Simulation summary

Calculations on ScNiBi (space group F-43m) (on the lattice of ScNiSb) with DFT-PBEsol yield a theoretical energy gap of 0.18 eV.
Calculations on tetragonal KTl2AsO4 (space group I-42m) with DFT-PBEsol (remark: doubtful) yield an ε∞ (isotropic average) of 5.159 and a static refractive index n(0) averaged over directions of 2.271.
Calculations on a sheet of CdTeMoO6 (-3% uniaxial strain in its plane, at right angles to a shortest lattice vector) with DFT (r2SCAN) yield an average distance from each atom to its closest neighbor of 1.862 angstrom, a geometric thickness (center to center of the outermost atoms) of 7.899 angstrom, a shortest bond length from O to its first coordination sphere of 1.709 angstrom, a maximum distance from O to its first-shell neighbors of 1.887 angstrom and an in-plane strain perpendicular to the loading direction of 2.087 %.
Calculations on GeGa2Te4 (space group R3m) (+0.8% biaxial strain in the (0001) plane) with rev-vdW-DF2 yield a lattice strain Δd/d0 of the (0001) planes of -0.846 %.
Calculations on tetragonal BaPbSn2O6 (barium lead tin oxide) (space group P4/mmm) with HSE03 yield a theoretical minimum vertical band gap of 3.339 eV.
With DFT-PBEsol, we obtain for Cs2Pt3S2Se2 (space group Fmm2) (-3% uniaxial strain along [100]) a theoretical minimum vertical band gap of 1.459 eV.
With MACE-MPA-0 (machine-learned potential), we obtain for tetragonal Pb2TiTaO6 (lead titanium tantalum oxide) (space group P4/mmm) a shear modulus (VRH average) of 70.28 GPa, an E_Hill of 183.6 GPa, an elastic constant C11 of 278.4 GPa, an elastic constant C12 of 112.9 GPa, an elastic constant C13 of 104.7 GPa and an elastic constant C33 of 228.7 GPa.
Calculations on cubic BaSrTiZrO6 (space group F-43m) with hybrid DFT (HSE06) yield a theoretical minimum vertical band gap of 3.888 eV.
Calculations on trigonal GaAlN2 (gallium aluminum nitride) (space group P3m1) with DFT-PBEsol yield an elastic constant C33 of 374.9 GPa, an elastic constant C44 of 98.61 GPa, a ν_VRH of 0.258, a Vickers hardness (empirical model) of 16.98 GPa, a speed of sound (longitudinal, polycrystalline) of 8.534 km s⁻¹ and a transverse wave speed cT in a polycrystalline solid of 4.870 km s⁻¹.
With r2SCAN+D3(BJ), we obtain for tetragonal niobium oxytrichloride (space group P-421m) a cell length a of 10.86 angstrom and a density of 3.123 g/cc. Measurements on it find a = 10.896, c = 3.948 Å (X-ray diffraction). Measurements on NbOCl3 (P42/mnm) find a density of 3.05 g/cm³.
Calculations on tetragonal In2GaPSb2 (space group I-4m2) (uniaxially strained by -2% along [001]) with DFT-PBEsol (remark: without LO-TO splitting) yield an ω_max(Γ) of 284 cm-1.
With r2SCAN+rVV10, we obtain for tetragonal Lu-Pd-Sn compound Lu2Pd2Sn (space group P4/mbm) a theoretical energy gap of 0.00 eV.
With WC, we obtain for orthorhombic Co-Al-Cd compound Co2Al13Cd (space group Amm2) ((001) plane strained biaxially by +0.5%) an electronic density of states near the Fermi level (within about 0.4 eV) of 0.450 states/eV per atom.
With HSE06@PBE, we obtain for cubic perovskite strontium stannate a theoretical energy gap of 3.14 eV. Experimentally, SrSnO3 (Pnma) has an optical gap of 4.1 eV (roughly, an indirect gap, at an unstated temperature).
With DFT-PBE, we obtain for cubic Ru-Fe compound RuFe (space group Pm-3m) an electronic density of states near the Fermi level (within about 0.2 eV) of 1.390 states/eV per atom, an average electron speed at the Fermi level of 3.759 10⁵ m/s, an electron spin polarization in an energy window around EF of -12.54 %, a shear modulus (VRH average) of 93.96 GPa, an E_Hill of 246.2 GPa and an elastic constant C11 of 276.9 GPa.
Calculations on wurtzite gallium arsenide ((0001) plane strained biaxially by +1.5%) with hybrid DFT (HSE06) yield a theoretical energy gap of 0.87 eV. As measured, unstrained GaAs (F-43m) has a band gap of 1.42 eV (300 K, bulk).
With MACE-MPA-0 (machine-learned potential), we obtain for rhombohedral ZrVN2 (zirconium vanadium nitride) (space group R-3m) an elastic constant C44 of 107.7 GPa, a ν_VRH of 0.307, a speed of sound (longitudinal, polycrystalline) of 7.225 km s⁻¹, a transverse wave speed cT in a polycrystalline solid of 3.813 km s⁻¹ and a Debye temperature from elastic wave velocities of 581.6 K.
Calculations on TaW3GeSi7 (space group Cm) (+4.5% uniaxial strain along [010]) with r2SCAN+SOC (remark: doubtful: the average over energy may be far from the value at the Fermi level itself, and can even change the other way) yield an electronic density of states near the Fermi level (within about 0.4 eV) of 0.188 states/eV per atom.
Calculations on cubic calcium titanate (space group Pm-3m) with DFT-PBE yield a ν_VRH of 0.253, a speed of sound (longitudinal, polycrystalline) of 9.025 km s⁻¹, a transverse wave speed cT in a polycrystalline solid of 5.193 km s⁻¹ and a Debye temperature from elastic wave velocities of 755.5 K. Experimentally, CaTiO3 (Pnma) has a Debye temperature of 750 K. Experimentally, CaTiO3 (perovskite, Pnma) has a Poisson's ratio of 0.25, a longitudinal speed of sound of 8.84 km/s (isotropic aggregate value) and a transverse speed of sound of 5.07 km/s (isotropic aggregate).
Calculations on CsCl-type ruthenium monosilicide (space group Pm-3m) (under biaxial strain of +3% in the (110) plane, other dimensions fixed) with DFT (r2SCAN) yield a min. optical phonon freq. at Γ (imag. as negative) of 142.9 cm-1.
Calculations on trigonal Nb2CN (space group P3m1) (uniaxially strained by +1.2% along [1-100]) with PET-OMat-S (machine-learned potential) yield a strain energy of 0.916 meV/atom and an axial stress under uniaxial loading (tensile positive) of 1.436 GPa.
With DFT-PBEsol, we obtain for tetragonal Mg-Al compound MgAl2 (space group I4/mmm) (4 GPa) a min. optical phonon freq. at Γ (imag. as negative) of 166.3 cm-1.
Calculations on Ga2AlN3 (space group P3m1) (+3% uniaxial strain along [11-20]) with B3LYP yield a theoretical energy gap of 4.07 eV. When Ga2AlN3 (alloy, P63mc) is measured, the band gap is 4.09 eV (film, photoluminescence peak).
Calculations on rhombohedral cesium hexafluoroniobate (space group R-3) (uniaxially strained by -0.5% along [0001]) with HSE06@PBE yield a theoretical minimum vertical band gap of 8.316 eV.
With DFT-PBE, we obtain for orthorhombic NiAuGe2 (nickel gold germanide) (space group Pmn21) (remark: doubtful) an electronic density of states near the Fermi level (within about 0.2 eV) of 0.565 states/eV per atom.
Calculations on rhombohedral K4CdP2 (potassium cadmium phosphide) (space group R-3m) (uniaxially strained by +0.8% along [11-20]) with DFT (r2SCAN) yield a theoretical minimum vertical band gap of 1.246 eV.
With DFT (r2SCAN), we obtain for rhombohedral PbCdSe2 (lead cadmium selenide) (space group R-3m) a me* of 0.20 mₑ.
With DFT (r2SCAN), we obtain for orthorhombic Y2Re4SiGeC2 (space group Amm2) ((001) plane strained biaxially by -3.6%) (remark: doubtful: the average over energy may be far from the value at the Fermi level itself, and can even change the other way) an electronic density of states near the Fermi level (within about 0.2 eV) of 0.535 states/eV per atom.
Calculations on tetragonal RbMnTe2 (rubidium manganese telluride) (space group I-4m2) with DFT-PBE yield an electronic density of states near the Fermi level (within about 0.2 eV) of 0.408 states/eV per atom, an average electron speed at the Fermi level of 3.922 10⁵ m/s, an electron spin polarization in an energy window around EF of 99.98 % and a largest on-site spin moment of 3.681 μ_B.
Calculations on stannite CuZn2GaS4 (uniaxially strained by -1% along [001]) with HSE06+D3(BJ) yield a theoretical minimum vertical band gap of 2.671 eV.
With DFT-PBE, we obtain for wurtzite indium nitride a mean atomic volume of 16.1 Å³ per atom. Experiment gives it a volume of 15.39 Å³/atom (diffraction).
With DFT-PBE, we obtain for orthorhombic NaCuH2O2 (space group Pccm) a mean atomic volume of 9.8 Å³ per atom.